Formula; Symmetry; Case; Functional; Remark; Result; experimental value
SrCdICl3; R3m, #160; -; optB88-vdW; -; computed smallest direct gap 1.585 eV; -
SnGe3Se3Te; Pm; -; revTPSS; doubtful: it includes the strain energy of another functional's geometry; formation energy from the elements -0.25 eV/atom; -
CrNaCsCl6; P312, #149; -; HSE12s; -; maximum site-projected spin moment 2.960 μ_B; -
LaCoAs; I41md; -; SevenNet-l3i5 (machine-learned potential); without LO-TO splitting; highest phonon wavenumber at q = 0 (without LO–TO splitting) 188 cm⁻¹; -
wurtzite GaP; -; (10-10) in-plane biaxial strain of -0.75%; HSE; -; computed band gap 2.10 eV; GaP (P63mc): band gap = 2.19 eV (nanostructure, film, 10 K, photoluminescence excitation)
monoclinic Ga2O3; -; (001) in-plane biaxial strain of -3%; HSE; -; computed band gap 4.35 eV; unstrained Ga2O3 (C2/m): band gap = 4.9 eV (bulk)
Ga3AlSbP2N; Pmm2; -; r²SCAN; -; average volume per atom 19.0 A^3/atom; -
ordered In0.5Al0.5As0.5Sb0.5; Pmmn, #59; -; r²SCAN-L; doubtful: it includes the strain energy of another functional's geometry; formation energy from the elements 0.03 eV/atom; -
Co2LaB2; I4/mmm, #139; (001) in-plane biaxial strain of -1%; GGA-PBEsol; -; "minimum optical phonon frequency ω_min at the Γ point (imaginary modes negative) 127.7 cm⁻¹; phonon-limited basal-plane resistivity at 300 K 23.52 μΩ-cm; phonon contribution to the c-axis resistivity at 300 K 14.61 μΩ-cm; electron-phonon coupling constant λ 0.317; electron mean free path (EMFP) at 300 K 7.468 nm"; unstrained Co2LaB2 (I4/mmm): resistivity = 70 μΩ cm (polycrystal, 300 K, DC four-probe)
BeMgGeTe4; I-4; -; WC; -; formation energy from the elements -0.31 eV/atom; -
CaPtPb2O6; Cmmm; -; r²SCAN; without LO-TO splitting; highest phonon wavenumber at q = 0 (without LO–TO splitting) 611 cm⁻¹; -
Pt3Si2; P-3m1, #164; -; SCAN; -; formation energy from the elements -0.67 eV/atom; -